Simulation summary

| Compound | Symmetry | Case | Method | Remark | Computed smallest direct gap [eV] | experiment |
|---|---|---|---|---|---|---|
| Li2BiAsF12 | P-1 | +1% uniaxial strain along [001], other dimensions held | HSE06@PBE | - | 4.894 | - |
| W₂SSe₃ | - | 2D form | HSE06@PBE | - | 2.198 | - |
| CaCl2-type PtO₂ | - | +2.4% (001) biaxial strain, out-of-plane dimension fixed | HSE06@PBE | - | 1.605 | - |
| monoclinic AlIn₃As₄ | Cm | - | DFT-r2SCAN | - | 0.626 | - |
| SnGeSe₂ | - | 2D form | rev-vdW-DF2 | - | 1.205 | - |
| ilmenite-type LiNbO₃ | - | - | HSE06@PBE | - | 5.908 | LiNbO3 (R3c): smallest direct gap 3.8 eV (single crystal, optical absorption) |
| monoclinic SnGe₂Si₃N₈ | Pm | -2% uniaxial deformation along [001] | HSE06@PBE | - | 3.912 | - |
| MgZn5O6 | Cm | - | PBE+D3 | - | 1.254 | - |
| tetragonal HfGeSi₄N₈ | I-4 | +0.5% uniaxial deformation along [001] | HSE06@PBE | - | 3.904 | - |
| h-BN | P6₃/mmc | under biaxial strain of +1.5% in the (0001) plane | GW (G₀W₀@PBEsol) | - | 4.962 | BN (hexagonal layered, P63/mmc): smallest direct gap 6.36 eV (film, 300 K, photocurrent excitation spectroscopy) |
| trigonal Hf₂ZrSSe₅ | P3m1 | under biaxial strain of +1% in the (0001) plane | HSE06@PBE | - | 1.917 | - |
| CdZn3S4 | Cm | at 12 GPa | HSE06@PBE | - | 3.235 | Cd0.25Zn0.75S (alloy, P63mc): band gap 3.2 eV (film, optical absorption) |
| anhydrite (CaSO₄) | - | +1% (100) biaxial strain, out-of-plane dimension fixed | HSE06@PBE | - | 8.486 | - |
| beta-GaSe | P6₃/mmc | - | DFT-HSE06 | - | 1.714 | smallest direct gap 1.97 eV (powder, diffuse reflectance) |
| cubic SnC₇ | P-43m | - | HSE06@PBE | - | 2.451 | - |
| trigonal GaBPSb | P3m1 | under biaxial strain of -1.6% in the (10-10) plane | DFT-PBEsol | - | 0.712 | - |
| rock-salt LiCl | Fm-3m | - | GW (G₀W₀@PBE) | - | 9.189 | band gap 9.5 eV (NaCl structure, approximate value) |
| InN | - | +0.75% shear, axes [11-20] and [0001] | HSEsol | - | 0.662 | unstrained InN (wurtzite, P63mc): band gap 0.7 eV (298 K, approximate) |
| hexagonal WMoS₄ | P-6m2 | under biaxial strain of +1.5% in the (0001) plane | optB88-vdW | - | 1.314 | unstrained Mo0.5W0.5S2 (alloy, 2H, P63/mmc): smallest direct gap 1.94 eV (80 K, reflectance spectroscopy) |
| orthorhombic SnGeO₄ | Pmn2₁ | +3% uniaxial deformation along [100] | GLLB-SC | - | 2.696 | - |
| orthorhombic InAsF₄ | Cmmm | - | DFT-PBEsol | - | 1.436 | - |
| monoclinic Cd₄ZnHgTe₆ | Pm | +1.5% uniaxial deformation along [010] | HSE06@PBE | - | 1.085 | - |
| TiSiC2 | P3m1 | -0.8% biaxial strain in the (11-20) plane | revPBE | doubtful: the k-points may have missed a band edge, or a crossing of bands | 1.096 | - |
| monoclinic NaLiAs₂Se₄ | Cm | +2% uniaxial deformation along [010] | DFT (LDA) | - | 0.532 | - |
| tetragonal Sn₂AlTaO₆ | P4/mmm | - | HSE06@PBE | - | 2.221 | - |
| tetragonal CaCdF₄ | P4/mmm | under biaxial strain of -0.8% in the (100) plane | DFT-HSE06 | - | 6.409 | - |
| trigonal GaAlBN₃ | P3m1 | - | revTPSS | - | 3.083 | - |
| orthorhombic HfWO₅ | Pmc2₁ | lattice parameters set to TiWO₅ values | HSEsol | - | 2.148 | - |
| CuTe₂Cl | - | 2D form, biaxial in-plane strain ε = +3.6% | HSE06+D3(BJ) | - | 2.164 | - |
| Sc3Al2N5 | Immm | +0.5% biaxial strain in the (001) plane | DFT-PBEsol | - | 0.990 | - |
| WS₂ | - | 2D form, biaxial in-plane strain ε = +0.8% | HSE06@PBE | - | 2.197 | - |
| tetragonal KLaZr₂O₆ | I-42m | - | DFT (LDA) | - | 3.815 | - |